optB88-vdW run on LaNb2Ir2 (Fmmm) finished: atomic volume = 21.5 Å3/atom
optB86b-vdW run on WTlOBr4 (C2/m) finished: density of states N(E) averaged over approximately E_F ± 0.4 eV = 0.583 states/eV per atom
BEEF-vdW run on HfScSi (Ima2) finished: formation energy = -0.59 eV per atom
DFT (r2SCAN) run on LaPbO2Cl (I4mm) finished: atomic volume = 21.0 Å3/atom
SG4 run on Cu2Ag2In (Cm) finished: atomic volume = 15.4 Å3/atom
DFT (r2SCAN) run on Al2BP3 (P3m1) finished: lattice parameter a = 3.653 Å, c-axis lattice parameter = 9.123 Å, ρ_calc = 2.483 g/cc, average nearest-neighbor distance ⟨d_NN⟩ = 2.172 Å, distance from phosphorus to the closest atom in its first coordination shell = 1.972 Å, d_max from P to its first coordination shell = 2.366 Å
r2SCAN+rVV10 run on h-boron nitride (P63/mmc), 4 GPa (remark: without LO-TO splitting) finished: highest-frequency Γ mode without LO–TO splitting = 1380 cm-1; vs observed: BN (hexagonal, P63/mmc) at ambient pressure: highest zone-centre phonon = 1370 cm⁻¹ (Lorentz oscillator parameters from literature infrared data)
DFT (LDA) run on OsO4 (I-42m) (remark: without LO-TO splitting) finished: highest-frequency Γ mode without LO–TO splitting = 1013 cm-1
DFT (r2SCAN) run on Cs2Sn2Br5Cl (Pmc21) finished: direction-averaged optical dielectric constant = 3.720, isotropically averaged refractive index n(λ → ∞) = 1.929
hybrid DFT (HSE06) run on Li5Cu (P4/mmm) finished: atomic volume = 17.7 Å3/atom
DFT (PBEsol) run on Zn2Ge (Fm-3m) finished: lowest zone-centre optic mode frequency (negative when imaginary) = 128.9 cm-1
DFT (r2SCAN) run on B4P3Sb (P3m1), [1-100] axis strained uniaxially by -0.5% finished: lattice parameter a = 3.309 Å, c-axis lattice parameter = 11.06 Å, ρ_calc = 4.072 g/cc, average nearest-neighbor distance ⟨d_NN⟩ = 1.995 Å, distance from antimony to the closest atom in its first coordination shell = 2.127 Å, d_max from Sb to its first coordination shell = 2.289 Å